First-principles data

- CsBr3 (Pnma), (010) surface, 9.8 Å film: DFT-HSE06 surface energy 0.05 J/m2
- LiSnBr3, 2D slab: DFT-PBEsol ionization energy 6.32 eV
- Nb2CSb(11-20) surface (R-3m), 6.5 Å thin film: HSE12s work function 4.06 eV
- Mg2ZnCdSSe3 (Cm): DFT-PBEsol mean electron effective mass 0.14 m_e
- Si3C2Ge(100) surface (Pmn21), 4.7 Å thin film: DFT-HSE06 (remark: doubtful: this k-mesh is coarse for a metal) work function 4.82 eV
- Mg3Zn3Se4Te2 (P3m1), Bi_Te center (site 1 of 2), 1 in every 6 substituted: GAM (remark: doubtful: the moment doesn't fit the electron count, so bands are partly filled on this k-mesh) net spin moment of the cell 0.556 μB, largest spin moment on one atom 0.134 μB
- GaSF (P3m1), sheet, 2 layers: HSE06+D3(BJ) calculated band gap 1.21 eV
- ScRhZn4 (F-43m), neutral V_Rh center, calculated in a cell of 24 atoms: optB86b-vdW (remark: doubtful) net spin moment of the cell 1 μB
- TaMoRh3Co3 (P-6m2): DFT (LDA) density of states within about 0.4 eV of the Fermi level 0.884 states/eV per atom, largest spin moment on one atom 0.001 μB
- Be2SnSiP4 (I-4), (100) surface, 10.5 Å film: HISS calculated smallest direct gap 0.654 eV
- beta-calcium nitride(10-10) surface, 3.5 Å thin film: TASK electron affinity 0.46 eV
- FeB-type titanium monosilicide(110) surface, 9.5 Å thin film: DFT (LDA) density of states within about 0.2 eV of the Fermi level 0.610 states/eV per atom
- HgZn2S3 (Fdd2): DFT-PBEsol transverse speed of sound in a polycrystal 2.200 km/s, elastic Debye temperature 266.0 K
- MgRh4Ge6(001) surface (I-42m), 9.0 Å thin film: DFT-PBEsol surface energy 1.45 J/m2
- CaLa2Zn (Immm), (001) surface, 12.3 Å film: DFT (LDA) work function 2.71 eV
- YPdAs2 (C2/m), Zn substituting for Pd, 1 in 8: r2SCAN+rVV10 (remark: doubtful: the cells may differ in a second way, such as a distortion that only some of them made, so their differences needn't come from the stated change) density of states within about 0.4 eV of the Fermi level 0.550 states/eV per atom
- CaB12Sn (Fm-3m): DFT-HSE06 calculated widest gap near the Fermi level 0.918 eV, calculated gap between filled and empty levels 0.918 eV
- Pb8Se3Te2S3 (P2/m): WC (remark: doubtful: it includes the strain energy of another functional's geometry) energy of mixing from Pb8Se3Te5 and Pb8Se3S5 in the P2/m structure 33.66 meV/atom
- ZrTaSn2S8 (P2/m), neutral Zr-on-Sn antisite (site 1 of 2), 24-atom cell: DFT-r2SCAN density of states within about 0.4 eV of the Fermi level 0.274 states/eV per atom
- Ti2RuRh(110) surface (Fm-3m), 10.8 Å thin film: WC work function 4.46 eV
- Zr6CoSn2 (P-62m), Sc_Zr center (13-fold site), 1 in every 18 substituted: DFT-HSE06 (remark: doubtful: it includes the strain energy of another functional's geometry) substitution energy -0.01 eV
- Y2Fe3RuAs2P2 (C2): DFT-PBEsol volume 14.8 Å³/atom
- Sb2SSe2 (R-3m), 2D slab, 1-layer slab: r2SCAN+D4 formation energy -0.25 eV/atom
- trirutile-type MgBi2O6, As_Bi center, As doping level: 12.5%: HISS+SOC calculated widest gap near the Fermi level 2.359 eV, calculated gap between filled and empty levels 2.359 eV; vs experimental value: undoped MgBi2O6 (trirutile, P42/mnm): band gap = 1.66 eV (powder, UV-Vis diffuse reflectance)
- Sb6S4Te5 (Cm), 2D slab, 2 ML: r2SCAN+rVV10+SOC hole mass (harmonic mean over directions) 1.765 m_e
- Hg3S2Te(010) surface (Cc), 19.4 Å thin film: HSEsol electron affinity 5.03 eV
- Fe4Co3 (I4/mmm), neutral Fe_Co center (site 2 of 2), calculated in a cell of 35 atoms: DFT-PBEsol mean outward shift of the defect site's first shell of neighbours 0.000 Å, largest shift of a host atom 0.004 Å
- CaMg6Cu6 (P6/mmm), neutral V_Cu center, 39-atom supercell, elemental reference states: DFT (LDA) (remark: doubtful: it includes the strain energy of another functional's geometry) formation energy 0.79 eV
- NiAu4Cu3Sn4 (Pmmm), neutral Sn_Cu center (site 3 of 3), 24-atom supercell, elemental reference states: WC (remark: doubtful: it includes the strain energy of another functional's geometry) formation energy 1.10 eV
- Ba2Pt3ZnSi4 (C222), Sr_Ba center, 1 in every 6 substituted: r2SCAN+SOC density of states within about 0.4 eV of the Fermi level 0.436 states/eV per atom
- Nb2W4PtAl (Pm): vdW-DF (remark: doubtful: it includes the strain energy of another functional's geometry) energy of mixing from W6PtAl and Nb6PtAl in the Pm-3 structure 19.05 meV/atom
- PbGaBO4 (Pnma), neutral V_B center, 28-atom supercell, elemental reference states: PET-OMat-S (machine-learned potential) formation energy 10.23 eV